First-principles data

Compound, Space group, System, Functional, Remark, Result, measured
strontium gallium aluminum selenide SrGaAlSe4, P4/nbm, -, DFT-PBEsol, -, low-frequency dielectric constant 10.5, -
potassium barium bismuth oxide KBa2BiO5, Immm, -, HLE17, doubtful, orientationally averaged effective hole mass (harmonic average) 4.884 m_e, -
chalcopyrite CuInSe2, I-42d, -, SG4, -, volume per atom 24.1 Å3/atom, volume = 24.29 Å³/atom (diffraction)
strontium hafnium vanadium oxide SrHfV2O8, C2/m, -0.75% uniaxial strain along [001], r2SCAN0, -, computed VBM–CBM gap 5.63 eV, -
AuBiOTe, Cmme, -, DFT (r2SCAN), -, E_f -0.57 eV/atom, -
cobalt gallium germanide Co4Ga3Ge, P4/mmm, -, HSE12s, -, magnetization M 0.97 μB per atom, -
intermetallic Y3Ru2Cd, P4/mmm, -, DFT-PBEsol, without LO-TO splitting, maximum zone-center phonon frequency (no LO-TO splitting) 211 cm⁻¹, -
half-Heusler TaPtGa, -, -, rMGGAC, doubtful, orientationally averaged effective hole mass (harmonic average) 0.304 m_e, -
MgGa2S3Se, P1, -, SevenNet-l3i5 (machine-learned potential), -, Voigt–Reuss–Hill shear modulus 19.15 GPa; VRH-averaged elastic modulus E 48.69 GPa; Hill-averaged Poisson ratio 0.271; polycrystalline longitudinal sound velocity 4.239 km s⁻¹; polycrystalline shear wave velocity 2.374 km s⁻¹; θ_D from the mean sound velocity 274.0 K, -
γ-TeO2, P212121, -3.6% uniaxial strain along [100], DFT-PBEsol, -, lowest optical-branch frequency at the BZ center (negative for an imaginary mode) 58.00 cm⁻¹; average ε_∞ 5.729; orientationally averaged refractive index in the long-wavelength limit 2.393, "unstrained TeO2 (P41212): refractive index = 2.26 (at 633 nm); unstrained TeO2 (alpha, tetragonal paratellurite, P41212): electronic permittivity = 5.38 (single crystal, along c, 300 K, FT-IR reflectance)"
intermetallic ZrZnAl2, P4/mmm, -, hybrid DFT (HSE06), -, volume per atom 16.8 Å3/atom, -
TiCuAl, P4/nmm, -, DFT-PBEsol, -, mean density of states in a window of roughly ±0.2 eV centred on E_F 0.612 states/eV per atom; Voigt–Reuss–Hill shear modulus 60.11 GPa; VRH-averaged elastic modulus E 156.2 GPa; elastic tensor component C11 193.0 GPa; elastic tensor component C12 79.22 GPa; elastic tensor component C13 112.8 GPa, -
HfTi2GeO8, Cmmm, -, HSE06+BSE, -, lowest direct exciton binding energy 0.513 eV; refractive index at λ = 589 nm from the Bethe–Salpeter equation 2.363, -
ordered ZrRhAs0.5P0.5, P-4m2, -, DFT (r2SCAN), -, volume per atom 18.1 Å3/atom, -
In2AlGaN3P, Cm, -, DFT-PBEsol, -, volume per atom 15.2 Å3/atom, -
InGeSb, P3m1, -, hybrid DFT (HSE06), -, computed VBM–CBM gap 0.00 eV, -
Ba2SCl2, P-3m1, -, optB88-vdW, -, Voigt–Reuss–Hill shear modulus 15.03 GPa; VRH-averaged elastic modulus E 39.52 GPa; elastic tensor component C11 55.28 GPa; elastic tensor component C12 29.88 GPa; elastic tensor component C13 27.86 GPa, -
Zn4S3Te, R3m, -, Hartree-Fock, -, volume per atom 24.2 Å3/atom, -
Cu3Au-type Pt3In, -, -, HISS, -, volume per atom 15.9 Å3/atom, volume = 15.86 Å³/atom (diffraction)
Ga3InAsSb2P, Pm, -, DFT (LDA), -, E_f -0.19 eV/atom, -
scandium rhodium indium silicide Sc3RhIn3Si2, P-62m, -, r2SCAN+D3(BJ)-ATM+SOC, -, volume per atom 19.1 Å3/atom, -
ZnGaPS, R3m, -, PET-OMAD-S (machine-learned potential), -, volume per atom 19.7 Å3/atom, -
barium silver bismuth telluride BaAgBiTe3, P2_1/m, on the lattice of BaAgBiSe3, DFT (r2SCAN), -, computed minimum direct band gap 1.367 eV, -
Ta3ZrW2, P4/mmm, "+3% uniaxial strain along [001], other dimensions held", hybrid DFT (HSE06), -, mean density of states in a window of roughly ±0.2 eV centred on E_F 0.788 states/eV per atom; E_strain 13.33 meV per atom; stress along the uniaxial loading direction (positive for tension) 7.546 GPa, -